Simulation summary

triclinic Cr7 O24 P6 (P-1); r²SCANh; computed band gap: 1.52 eV
tetragonal O4 Pb2 Sn1 (P4_2/mbc); HSE06; computed band gap: 3.26 eV
orthorhombic Cu1 Te3 Tl1 Zr1 (Cmcm); HSE06; computed band gap: 0.30 eV
RbGdHgS3 (Cmcm); HSE06; computed band gap: 2.92 eV
Al72O71N24Se (Cm); HSE06; computed band gap: 4.43 eV
hexagonal Al3 Hf2 Ru1 (P6_3/mmc); r2SCAN; computed band gap: 0.00 eV
monoclinic As1 Se2 (C2); r2SCAN; computed band gap: 1.45 eV
Cd3BeTe4 (I-42m); HSE06; computed band gap: 2.07 eV
hexagonal B1 Ba3 O3 P1 (P6_3/mmc); r2SCAN; computed band gap: 1.76 eV
trigonal Bi2 In2 Se5 (P3m1); HSE06; computed band gap: 0.80 eV
CdZn7In8Al8O32 (Fmm2); r²SCANh; computed band gap: 3.09 eV
SbAs3Te6 (P21/m); HSE06; computed band gap: 0.38 eV
monoclinic Ga4 S7 Sn1 (Pc); DD-r²SCANH with spin-orbit coupling; computed band gap: 3.77 eV; vs measured: band gap = 3.1 eV
SrCaPb (Pnma); HSE06; computed band gap: 0.64 eV
CuGaTeS (Cc); DD-r²SCANH with spin-orbit coupling; computed band gap: 1.52 eV
orthorhombic Ca3 P3 Pt2 (Cmcm); r2SCAN; computed band gap: 0.00 eV